## CeNi11Sb (Imm2)
GGA-PBE results
maximum on-site magnetic moment: 0.20 μB
magnetization: 0.11 T
magnitude of the spin polarization at the Fermi level: 30 %
energy change from FM to the most stable non-FM ordering: 0.0 meV per magnetic atom

## NiOsAl2 (I4/mmm)
r²SCAN results
mean atomic volume: 12.7 Å³ per atom

## cementite (Fe3C) (Pnma)
r²SCAN results
density ρ: 7.72 g/cm³
energy above the lowest-energy combination of other phases: 157 meV atom⁻¹
cohesive energy (E_coh): 5.25 eV atom⁻¹
density of states at the Fermi level: 0.62 per eV per atom
experiment: density 7.69 g/cm³ (X-ray)

## Cs₅Cd₂Tl₁₀ (C2/m, No. 12)
r2SCAN+rVV10 results
total magnetic moment per atom: 0.00 μB per atom

## TlAlSi₂Te₆ (P1, No. 1)
HSE06 with spin-orbit coupling results
calculated bandgap: 1.84 eV

## CaAlAsS (P3m1, No. 156)
r²SCAN results
mean atomic volume: 23.4 Å³ per atom

## NaNO₂ (P-42₁m, No. 113)
r²SCAN results
mean atomic volume: 15.1 Å³ per atom
experiment: NaNO2 (Imm2): volume 13.83 Å³/atom (diffraction)

## ilmenite-type LiAsO3 (R-3)
r2SCAN+rVV10 results
density ρ: 4.61 g/cm³
energy above the lowest-energy combination of other phases: -55 meV atom⁻¹
cohesive energy (E_coh): 4.42 eV atom⁻¹
experiment: LiAsO3 (C2/c): density 3.66 g/cm³ (single crystal, pycnometry)

## KBe₂H₅ (P6mm, No. 183)
HSE results
calculated direct gap Eg^dir: 4.63 eV
density ρ: 1.19 g/cm³
energy above the lowest-energy combination of other phases: 20 meV atom⁻¹

## BeGa₂Se₄ (I-4, No. 82)
HSE results
calculated bandgap: 2.87 eV

## Fe₃Sn₂F₁₃ (P-1, No. 2)
GGA-PBE results
maximum on-site magnetic moment: 3.82 μB
magnetization: 0.00 T
energy change from FM to the most stable non-FM ordering: -229 meV per magnetic atom

## S₃O₄Cl₄ (P1, No. 1)
rev-vdW-DF2 results
mean atomic volume: 23.6 Å³ per atom

## GaBN2 (I-42d)
GGA-PBE results
shear modulus G: 182 GPa
E: 440 GPa

## GdMgPd (P-62m, No. 189)
r²SCAN results
maximum on-site magnetic moment: 7.19 μB
magnetization: 1.35 T
magnitude of the spin polarization at the Fermi level: 19 %

## LiBe(CO₃)F (R3, No. 146)
r²SCAN results
density ρ: 1.89 g/cm³
energy above the lowest-energy combination of other phases: 16 meV atom⁻¹
cohesive energy (E_coh): 5.56 eV atom⁻¹

## Cs₂SiF₆ (P6₃mc, No. 186)
G0W0@r2SCAN results
calculated difference between the direct and fundamental G0W0 band gaps without excitonic effects: 0.00 eV

## CsSrGaF₆ (F-43m, No. 216)
GGA-PBE results
total magnetic moment per atom: 0.00 μB per atom

## Sc₂Sb (I4/mmm, No. 139)
r2SCAN+rVV10 results
density ρ: 5.06 g/cm³
energy above the lowest-energy combination of other phases: 35 meV atom⁻¹
cohesive energy (E_coh): 4.62 eV atom⁻¹
density of states at the Fermi level: 0.92 per eV per atom

## BiCuOTe (P4/nmm, No. 129)
r2SCAN+D4 results
total magnetic moment per atom: 0.00 μB per atom

## Rb₂LiCoF₆ (Fm-3m, No. 225)
r2SCAN+U results
magnetization: 0.00 T
energy change from FM to the most stable non-FM ordering: -1 meV per magnetic atom

## MoRuP (P-62m, No. 189)
r²SCAN results
formation energy from the elements: -0.52 eV atom⁻¹

## calcite-type AlBO₃ (R-3c, No. 167)
HSE results
calculated bandgap: 7.95 eV

## CsIF₈ (I4mm, No. 107)
r²SCAN results
formation energy from the elements: -1.80 eV atom⁻¹

## LiVO₃ (C2/c, No. 15)
GGA-PBE results
total magnetic moment per atom: 0.00 μB per atom

## Sc₂FeRh₅B₂ (P4/mbm, No. 127)
GGA-PBE results
density ρ: 8.52 g/cm³
energy above the lowest-energy combination of other phases: -7 meV atom⁻¹
cohesive energy (E_coh): 6.15 eV atom⁻¹
density of states at the Fermi level: 0.46 per eV per atom

## SrThO₃ (Pnma, No. 62)
r²SCAN results
density ρ: 7.19 g/cm³
energy above the lowest-energy combination of other phases: 76 meV atom⁻¹
cohesive energy (E_coh): 6.88 eV atom⁻¹
experiment: density 7.07 g/cm³ (orthorhombic perovskite, theoretical density)

## Ta₅WTe₂ (P4mm, No. 99), compare: mixture
DFT-LDA results
volume V calculated within the local density approximation (LDA): 19.41 Å³ per atom
E_f (LDA): -0.156 eV atom⁻¹

## CaNiSb (Pnma, No. 62)
r²SCAN results
formation energy from the elements: -0.73 eV atom⁻¹

## α-EuB₂O₄
r²SCAN results
density ρ: 4.62 g/cm³
energy above the lowest-energy combination of other phases: 11 meV atom⁻¹
cohesive energy (E_coh): 6.57 eV atom⁻¹
experiment: density 4.61 g/cm³

## CrF₃ (Pm-3m, No. 221)
GGA-PBE results
mean atomic volume: 14.1 Å³ per atom

## Fe₈Ga₂C (Cmmm, No. 65)
r²SCAN results
calculated bandgap: 0.00 eV

## BaCdAs (C2/m)
r²SCAN results
density ρ: 6.22 g/cm³
energy above the lowest-energy combination of other phases: 40 meV atom⁻¹
cohesive energy (E_coh): 2.93 eV atom⁻¹